Computed values

- BaCaNb2B8 [Immm]: r2SCAN+SOC E_form -0.42 eV atom⁻¹
- La4SSe5 [Pm, no. 6]: HSE06 hybrid DFT theoretical band-gap energy 1.54 eV
- perovskite potassium tantalate: PET-OMAD-S (machine-learned potential) average κL at room temperature 15.23 W/(m·K), mean κ_lat of the monoisotopic crystal at room temperature 15.31 W/(m·K); vs measured: thermal conductivity = 13.1 W/(m K) (300 K)
- NiSnGe [F-43m]: DFT (PBEsol) (remark: without LO-TO splitting) highest optical phonon frequency at Γ 189 cm^-1
- GdSH [P63/mmc]: DFT (PBEsol) electron effective mass m* 0.80 m₀
- rubidium tetrachloromanganate(II) (Rb2MnCl4) [I4/mmm, no. 139]: HSE06 hybrid DFT max. atomic spin moment ms 4.591 μ_B; vs measured: ordered moment = 4.4 μB (tetragonal, for Mn, 4.2 K)
- GeSi5 [Imm2, no. 44], [001] axis strained uniaxially by +3%: DFT (PBEsol) strain energy 6.795 meV per atom, σ_uniaxial (tensile > 0) 3.643 GPa
- C4HfNb2Ta [P2/m, no. 10]: TM mean atomic volume 11.3 A^3/atom
- InN4ScY2 [C2/m, no. 12]: DFT (PBEsol) total (electronic + ionic) dielectric constant 49.3
- wurtzite CdS [P63mc], +2% uniaxial strain along [0001], other dimensions held: LC-ωPBE theoretical minimum direct energy gap 6.958 eV; vs measured: unstrained CdS (P63mc): band gap = 2.42 eV
- magnesium indium selenide (MgIn2Se4) [I-42m, no. 121], +0.8% isotropic strain within the (110) plane: r2SCAN meta-GGA (remark: without LO-TO splitting) highest optical phonon frequency at Γ 278 cm^-1
- BaI5La [C2/c, no. 15]: DFT (PBEsol) orientationally averaged electronic relative permittivity εr,∞ 5.483, zero-frequency electronic refractive index (directional average) 2.341
- NiRuV [P-6m2, no. 187]: HISS mean atomic volume 12.1 A^3/atom
- O4ScY [Cm, no. 8], +2% isotropic strain within the (010) plane: r2SCAN meta-GGA wavenumber of the lowest-lying optical phonon at the Brillouin zone centre (negative if imaginary) 161.7 cm^-1, orientationally averaged electronic relative permittivity εr,∞ 4.186, zero-frequency electronic refractive index (directional average) 2.046
- Be6OS5 [P31m, no. 157], +0.8% isotropic strain within the (0001) plane: DFT (PBEsol) wavenumber of the lowest-lying optical phonon at the Brillouin zone centre (negative if imaginary) 171.0 cm^-1, orientationally averaged electronic relative permittivity εr,∞ 5.323, zero-frequency electronic refractive index (directional average) 2.307, optical birefringence (extraordinary minus ordinary) 0.023
- CoIrRuTa [Pmmm, no. 47]: WC theoretical band-gap energy 0.00 eV